| Crystal | Symmetry | System | Functional | Remark | Result | measured |
|---|---|---|---|---|---|---|
| In₃Ga₅P₈ | #160 | - | AM05 | - | calculated bandgap energy 0.83 eV | - |
| CdB2O4 | Cccm | +1.6% uniaxial strain along [100] | r²SCAN | - | lowest zone-center optical phonon frequency (negative if imaginary) 47.77 1/cm; one-third of the trace of the high-frequency dielectric tensor 3.260; static refractive index n(0) averaged over directions 1.806 | - |
| zircon-type calcium chromate | - | - | rMS-RPBEl | - | formation enthalpy -2.17 eV per atom | formation enthalpy -1379 kJ/mol (298.15 K) |
| PtRu | #166 | - | r²SCAN | - | intrinsic resistivity at 300 K 12.9 μΩ-cm | - |
| Ta4Pt | C2/m | - | r²SCAN | - | near-Fermi-level density of states (DOS, window half-width ≈ 0.4 eV) 0.803 states/eV per atom; ω_max(Γ) of the simulation cell 188.5 1/cm | - |
| MgAu₂Al | #194 | - | GGA-PBEsol | - | near-Fermi-level density of states (DOS, window half-width ≈ 0.2 eV) 0.211 states/eV per atom; Hill-averaged shear modulus G_H 47.75 GPa; isotropic Young's modulus in the Voigt–Reuss–Hill (VRH) scheme 125.6 GPa; single-crystal elastic constant C11 189.3 GPa; single-crystal elastic constant C12 89.70 GPa; single-crystal elastic constant C13 73.49 GPa | - |
| Ba₃Ga₃Ge₂SbO₁₄ | #150 | - | MACE-MPA-0 (machine-learned potential) | without LO-TO splitting | highest-frequency Γ mode without LO–TO splitting 750 1/cm | - |
| Cs3K2AuSb2 | R-3m | +2.4% biaxial strain in the (0001) plane | optB88-vdW | - | volume 43.5 Å³/atom | - |
| Y₂GeSi₂ | #71 | - | vdW-DF3-opt1 | - | near-Fermi-level density of states (DOS, window half-width ≈ 0.2 eV) 0.301 states/eV per atom | - |
| TiVTa₂O₈ | #44 | - | r2SCAN+rVV10 | - | formation enthalpy -3.10 eV per atom | - |
| Al3PAsSb | C2221 | - | WC | - | harmonic mean of the directional hole effective masses 0.286 m_e | - |
| Ni₁₀SiGe | #2 | - | r²SCAN | doubtful | volume 10.7 Å³/atom | - |
| Mg2Y2Au2AgZn | P-4m2 | on the lattice of Mg2Sc2Au2AgZn | HSE | - | near-Fermi-level density of states (DOS, window half-width ≈ 0.2 eV) 0.457 states/eV per atom | - |
| AlRhF6 | R-3 | +3% uniaxial strain along [1-100] | MACE-MPA-0+D3(BJ) (machine-learned potential) | - | ΔE vs. the undeformed cell 1.675 meV atom⁻¹; uniaxial stress σ (positive in tension) 1.538 GPa | - |
| VTaCN | P31m | - | HSE | - | near-Fermi-level density of states (DOS, window half-width ≈ 0.4 eV) 0.295 states/eV per atom | - |
| CsSrIrH₆ | #216 | - | rev-vdW-DF2 | - | lowest zone-center optical phonon frequency (negative if imaginary) 65.70 1/cm | - |
| Ba₃Mg₂As₄ | #12 | pressurized to 3 GPa | r²SCAN | - | lowest zone-center optical phonon frequency (negative if imaginary) 61.81 1/cm | - |
| tungsten | #191 | - | GGA-PBEsol | - | lowest zone-center optical phonon frequency (negative if imaginary) -205.9 1/cm | - |
| CaAu4Ag2 | I4/mmm | - | GGA-PBEsol | - | intrinsic resistivity at 300 K 9.0 μΩ-cm | - |
| Hf3PtS7Te | R3m | - | HSE | - | calculated bandgap energy 1.05 eV | - |
| CdZn₄S₅ | #160 | - | TPSSh | - | calculated smallest valence-to-conduction band gap at the same k-point 2.489 eV | CdZn4S5 (alloy, F-43m): band gap 3.25 eV (film, 190 nm, optical absorption) |
| TiVGe | #139 | - | OFR2 | - | near-Fermi-level density of states (DOS, window half-width ≈ 0.2 eV) 0.555 states/eV per atom | - |
| Ta₆CN₅ | #38 | - | HSEsol | - | calculated bandgap energy 0.00 eV | - |
| Cs2InAs | Amm2 | - | PBEsol+D3(BJ) | - | volume 39.2 Å³/atom | - |